Simulation summary

formula; space group; case; theory; remark; result; measured
Y₄RuCu₃; P4/mmm, No. 123; (110) slab, 4.8-Å-thick slab; r2SCAN+SOC; -; work function 3.19 eV; -
Hf3Si2; P4/mbm; -; LDA; -; density of states within about 0.4 eV of the Fermi level 0.674 states/eV per atom; -
InAl₅As₃Sb₃; P3m1, No. 156; point defect Al_Sb× (site 1 of 3), 36-atom simulation cell, with respect to the elemental phases; vdW-DF-cx; doubtful: it includes the strain energy of another functional's geometry; defect formation energy 2.39 eV; -
InTaOBr₄; P1, No. 1; point defect V_Br× (site 1 of 2), 28 atoms/cell; HSE06; -; "theoretical widest gap near the Fermi level 1.552 eV; theoretical gap between filled and empty levels 0.000 eV"; -
Li₂BaNb₂O₇; I4/mmm, No. 139; point defect Nbᵢ×, 24 atoms/cell; r²SCAN; doubtful; "net spin moment of the cell 0.248 μB; largest spin moment on one atom 0.126 μB"; -
Cd4HgSeTe4; Imm2; (100) surface, 4.5 Å film; r2SCAN+SOC; doubtful: it includes the strain energy of another functional's geometry; surface energy 0.21 J/m²; -
V₂AlN; P6₃/mmc, No. 194; -; PBEsol+DMFT; -; "largest lasting moment of a d shell in the paramagnet 0.240 μB; largest instantaneous moment of a d shell 1.841 μB"; -
SrVCoP₂; I4̄m2, No. 119; point defect Ni_Co, 1 of 5 replaced; r2SCAN+rVV10; doubtful: it includes the strain energy of another functional's geometry; substitution energy -0.43 eV; -
PtNi3GeSi3; R3; Co substituting for Pt, 1 in 4; r²SCAN; -; substitution energy -0.47 eV; -
Ca₃V₂O₈; C2/m, No. 12; -; GGA-PBEsol; -; theoretical band gap 3.39 eV; Ca3V2O8 (R3c): optical gap = 3.55 eV (powder, UV-vis diffuse reflectance onset)
Ti₅Pd; P4/mmm, No. 123; (110) slab, 6.1-Å-thick slab; HSE12s; -; work function 3.97 eV; -
Ta2AuAl; Immm; -; optPBE-vdW; -; density of states within about 0.4 eV of the Fermi level 0.600 states/eV per atom; -
HfCrSi; Pnma, No. 62; point defect Ta_Hf, 1 of 8 replaced; r²SCAN; -; density of states within about 0.4 eV of the Fermi level 0.615 states/eV per atom; -
Sn₄PtS₁₀; P3̄m1, No. 164; -; LDA; -; "theoretical widest gap near the Fermi level 0.710 eV; theoretical gap between filled and empty levels 0.710 eV"; -
Ti5VGa6; Immm; neutral Ga vacancy (next to 4 Ga, 6 Ti and 2 V), 36-atom cell; r2SCAN+SOC; -; density of states within about 0.4 eV of the Fermi level 0.661 states/eV per atom; -
lacunar spinel V₄GaSe₈; F4̄3m, No. 216; (001) slab, 10.0-Å-thick slab; r²SCAN; doubtful: the cells may differ in a second way, such as a distortion that only some of them made, so their differences needn't come from the stated change; distance between the film's outermost nuclei 8.378 Å; -
MgCoAs; Pnma; (110) surface, 8.4 Å film; MACE-MPA-0 (machine-learned potential); -; surface energy 1.22 J/m²; -
ordered Cd₀.₅Zn₀.₅Te; Pmc2₁, No. 26; (110) slab, 11.5-Å-thick slab; HSE06; -; theoretical smallest direct gap 2.216 eV; -
pseudobrookite-type Sc₂TiO₅; -; (001) slab, 10.0-Å-thick slab; r²SCAN; -; surface energy 1.05 J/m²; -
Ge7Si2C3; Cm; neutral C vacancy (site 3 of 3), 36-atom cell, from the pure elements; PET-OMAD-S (machine-learned potential); -; defect formation energy -0.75 eV; -
LuNiAl2; Cmcm; (001) surface, 10.2 Å film; r2SCAN+rVV10; -; work function 4.11 eV; -
Ni₃Cu₂Al₃; P1̄, No. 2; -; GGA-PBEsol; -; bulk modulus 165 GPa; -
LiInSi₂O₆ pyroxene; -; point defect Pb_In, 1 of 4 replaced; r²SCAN; -; substitution energy 3.06 eV; -
Cd₈S₆TeSe; Pm, No. 6; -; TM; -; "hole mass (harmonic mean over directions) 0.275 m_e; median energy of the optical transitions 5.117 eV"; -
ordered GaP₀.₈₇₅As₀.₁₂₅; R3, No. 146; point defect As_Ga× (site 3 of 4), 32-atom simulation cell, with respect to the elemental phases; GGA-PBEsol; -; defect formation energy 1.34 eV; -
ordered Si₀.₅Ge₀.₅; Pmm2, No. 25; point defect Co_Si (site 3 of 5), 1 of 16 replaced; MACE-MPA-0 (machine-learned potential); -; substitution energy 1.31 eV; -
Pt₂AuAg₃; P3̄m1, No. 164; (0001) slab, 14.1-Å-thick slab; vdW-DF-cx; doubtful; density of states within about 0.2 eV of the Fermi level 0.386 states/eV per atom; -
Sc4Ru3Ga; R-3m; neutral Ru vacancy (8-fold site), 32-atom cell; rev-vdW-DF2; -; density of states within about 0.4 eV of the Fermi level 0.530 states/eV per atom; -
chalcopyrite MgGeP₂; -; point defect Si_Ge, 1 of 10 replaced; HISS; -; "theoretical widest gap near the Fermi level 2.386 eV; theoretical gap between filled and empty levels 2.386 eV"; undoped MgGeP2 (sphalerite, F-43m): band gap = 2.0 eV
In₂Ga₂P₃As; Cm, No. 8; point defect Cd_In (next to 4 P), 1 of 8 replaced; r²SCAN; -; "lattice constant a 15.11 Å; lattice constant b 4.026 Å; lattice constant c 6.977 Å; mean distance from the doped site to its 4 nearest neighbours 2.534 Å; change in volume per atom -0.309 %"; -
HfTaNb2S8; -; N substituting for S (next to 2 Nb and 1 Ta) in a sheet, 1 in 24; rMS-RPBEl; doubtful: it includes the strain energy of another functional's geometry; substitution energy 0.57 eV; -
BaCaZnS₃; Cmcm, No. 63; point defect Cd_Zn, 1 of 6 replaced; PBE0; -; "theoretical widest gap near the Fermi level 3.905 eV; theoretical gap between filled and empty levels 3.905 eV"; -